First-principles data

- ottemannite Sn2S3: LDA V/N 22.1 A^3/atom; vs measured: volume 23.34 Å³/atom (diffraction)
- VMnAl2 intermetallic (F-43m): rSCAN V/N 12.6 A^3/atom